Computed values

Within PBE, S substituting for N in CuAu-ordered AlGaN2 in P-4m2 (1 in 16) is found to have a lattice constant a of 3.213 Å, a lattice constant c of 4.530 Å, a mean distance from the doped site to its 4 nearest neighbours of 2.304 Å and a change in volume per atom of 4.468 %.

magnesium metasilicate(001) in C2/m, monoclinic (film 11.1 angstroms in thickness) was studied in PBE+D3(BJ) (remark: doubtful: it includes the strain energy of another functional's geometry), where its surface energy equals 1.95 J/m².

A W-on-Nb substitution in tetragonal spinel lithium zinc niobate in P4322, tetragonal (1/4 substitution) was studied in LDA (remark: doubtful), where its net spin moment of the cell equals 0.099 μB and its largest spin moment on one atom equals 0.046 μB.

Within PBE+D3(BJ), a sheet of 3R-TaSe2 in R3m (1 layer) is found to have a work function of 5.35 eV. Measurements on TaSe2 (P63/mmc) find a work function of 5.5 eV (film, 4 layers, in-situ ultraviolet photoemission).

A neutral missing Ru atom (next to 2 Ge, 6 Ru and 5 Si) in ordered RuGe0.25Si0.75 in R3, rhombohedral (pure-element reservoirs, 32-atom supercell) was studied in PBEsol, where its formation energy equals 1.35 eV.

The (010) surface of demicheleite-(I) (bismuth sulfoiodide) (film 6.3 angstroms in thickness) was studied in BLYP, where its ionization energy equals 5.10 eV. As measured, BiSI (Pnma) has an ionisation energy of 6.1 eV (approximate; BiOI contamination observed on sample surface).

N substituting for C (site 1 of 5) in MoSi4C5 in R3m (6.67% N) was studied in r2SCAN (remark: doubtful: the average over energy may be far from the value at the Fermi level itself, and can even change the other way), where its density of states within about 0.4 eV of the Fermi level equals 0.188 states/eV per atom.

Within HSE06@PBE, wurtzite cadmium telluride(10-10) in P63mc, hexagonal (film 8.1 angstroms in thickness) is found to have a calculated smallest direct gap of 2.012 eV. When CdTe (P63mc) is measured, the band gap is 1.47 eV (film, UV-Vis absorption).

The (010) surface of alpha-V2O5 in Pmmn (11.5 Å film) was studied in PBE (remark: doubtful: it includes the strain energy of another functional's geometry), where its surface energy equals 0.42 J/m².

The (110) surface of orthorhombic tridymite (silica) in C2221, orthorhombic (film 13.1 angstroms in thickness) was studied in PBE0@PBE, where its electron affinity equals 3.94 eV. In the lab, SiO2 (amorphous) shows an electron affinity of 0.9 eV (298 K).

Within LDA, an isolated sheet of BiSbS3 in Cm, monoclinic (1-layer-thick film) is found to have a calculated smallest direct gap of 1.293 eV.

Within SevenNet-l3i5 (machine-learned potential), CrTiC2(11-20) in R-3m, rhombohedral (film 7.3 angstroms in thickness) is found to have a surface energy of 2.61 J/m².

Mg2GeSiN4 in P21 was studied in MACE-MPA-0 (machine-learned potential), where its bulk modulus equals 155 GPa.

Within LDA, zinc-blende Si0.5Ge0.5(110) (7.9 Å layer with hydrogen surface passivation) is found to have an ionization energy of 4.61 eV.

Pd6Te5Se in R32 was studied in PBE (remark: doubtful: it includes the strain energy of another functional's geometry), where its formation energy equals -0.24 eV per atom.

xenotime yttrium phosphate(110) in I41/amd, tetragonal (film 4.9 angstroms in thickness) was studied in r2SCAN, where its mean distance to the nearest neighbour equals 1.664 Å, its distance between the film's outermost nuclei equals 4.256 Å and its shortest distance between two atoms equals 1.525 Å.